First-principles data

TiMn<sub>2</sub>CoO<sub>6</sub> (R3), at 600 K / r²SCAN+U / median free path (heat carriers) 17 nm / median speed (heat carriers) 3.7 km/s / median lifetime (heat carriers) 3.7 ps
TaSmNaKO<sub>5</sub> (P4/nmm) / r2SCAN / rms displacement along one axis at 298 K (K) 0.159 Å / rms displacement along one axis at 298 K (Na) 0.092 Å / rms displacement along one axis at 298 K (Sm) 0.074 Å / rms displacement along one axis at 298 K (Ta) 0.068 Å / rms displacement along one axis at 298 K (O) 0.098 Å
C<sub>8</sub>H<sub>6</sub>N<sub>6</sub>NiZn (C2/c) / r²SCAN and r²SCAN+rVV10 / electronic permittivity 2.58 / refractive index 1.60 / birefringence 0.141 / reflectance below the gap 0.054 / electronic polarisability 23.4 Å³ per formula unit / highest polar longitudinal frequency 3119 cm-1
CsCl-type SnTe / r²SCAN+rVV10 / volume 28.6 Å³/atom; vs experiment: SnTe (Fm-3m): volume = 31.45 Å³/atom (diffraction)
CuDyOSe (P4/nmm) / r2SCAN / mean on site force constant (Dy) 206 N/m / mean on site force constant (Cu) 38 N/m / mean on site force constant (O) 198 N/m / mean on site force constant (Se) 104 N/m
Li<sub>4</sub>As<sub>2</sub>O<sub>7</sub> (P-1), at 300 K / r2SCAN / median free path (heat carriers) 53 nm / median speed (heat carriers) 2.8 km/s / median lifetime (heat carriers) 16 ps
Mg<sub>2</sub>Cu<sub>3</sub>SbO<sub>6</sub> (R-3c) / r2SCAN / electron Frohlich coupling 0.860 / electron polaron binding 64 meV / electron polaron mass 0.78 m_e / mean longitudinal polar phonon 74 meV
VHfO<sub>4</sub> (P2/c) / HSE06 / electronic permittivity 5.36 / refractive index 2.31 / birefringence 0.150 / reflectance below the gap 0.157 / electronic polarisability 8.72 Å³ per formula unit